Calculated properties

At the r2SCAN level, β-zinc diphosphide shows a unit-cell edge length a of 8.810 Å, a b of 7.264 Å and a unit-cell parameter c of 7.535 Å. As measured, it has a = 8.863, b = 7.288, c = 7.56 Å (on the paper's own axes).

According to r2SCAN, Au₂BaBi₄ [P4₂/mnm] has a unit-cell edge length a of 9.521 Å and a unit-cell parameter c of 4.639 Å.

According to r2SCAN, Se substituting for As (site 1 of 2) in Ga3P2As [R3] (1 in 4) has a unit-cell edge length a of 6.781 Å, a unit-cell parameter c of 19.20 Å, a doped-site bond distance d_avg, averaged over the 4 nearest neighbours of 2.537 Å and a relative change in volume per atom of 0.968 %.

According to r2SCAN, AgBiCaSr [F4̄3m] has a unit-cell edge length a of 7.842 Å.

According to r2SCAN, the point defect W_Si in barium disilicide [P6/mmm] (1 in every 24 substituted) has a unit-cell edge length a of 4.134 Å, a unit-cell parameter c of 5.158 Å, a doped-site bond distance d_avg, averaged over the 3 nearest neighbours of 2.386 Å and a relative change in volume per atom of 1.869 %.

According to PBEsol, the point defect Fe_Ni in nickel diselenide [I4₁/amd] (1 in every 8 substituted) has a unit-cell edge length a of 6.879 Å, a unit-cell parameter c of 9.700 Å, a doped-site bond distance d_avg, averaged over the 6 nearest neighbours of 2.349 Å and a relative change in volume per atom of 0.033 %.

At the r2SCAN+D3(BJ) level, Ca substituting for Ta (13-fold site) in Ta2Se [P4/nmm] (1 in 16) shows a unit-cell edge length a of 3.394 Å, a unit-cell parameter c of 9.942 Å, a doped-site bond distance d_avg, averaged over the 13 nearest neighbours of 3.110 Å and a relative change in volume per atom of 2.173 %.

At the r2SCAN level, tin(IV) sulfide [Fd3̄m] shows a unit-cell edge length a of 10.43 Å, a ρ_calc of 4.279 g cm⁻³, an average nearest-neighbor distance ⟨d_NN⟩ of 2.577 Å and a shortest interatomic distance of 2.577 Å. Measurements on SnS2 (α) find a density of 4.5 g/cm³.

At the r2SCAN level, the point defect Li_Zn in BaGa₂MgZn₂ [P3̄m1] (1 in every 18 substituted) shows a unit-cell edge length a of 4.413 Å, a unit-cell parameter c of 7.892 Å, a doped-site bond distance d_avg, averaged over the 3 nearest neighbours of 2.596 Å and a relative change in volume per atom of 0.358 %.

According to r2SCAN, As substituting for Sb in CdInSbTe [R3m] (1 in 7) has a unit-cell edge length a of 4.601 Å, a unit-cell parameter c of 22.72 Å, a doped-site bond distance d_avg, averaged over the 4 nearest neighbours of 2.662 Å and a relative change in volume per atom of -1.538 %.

At the r2SCAN level, the point defect Te_Sb (site 1 of 3) in Al₂GaSb₃ [Cc] (4.17% Te-doped) shows a unit-cell edge length a of 7.561 Å, a b of 13.11 Å, a unit-cell parameter c of 7.571 Å, a doped-site bond distance d_avg, averaged over the 4 nearest neighbours of 2.770 Å and a relative change in volume per atom of 0.812 %.

At the r2SCAN level, Au substituting for Cu (site 2 of 3) in Y6CoCu5 [C2/m] (1 in 10) shows a unit-cell edge length a of 8.459 Å, a b of 14.63 Å, a unit-cell parameter c of 4.887 Å, a doped-site bond distance d_avg, averaged over the 8 nearest neighbours of 3.025 Å and a relative change in volume per atom of 1.083 %.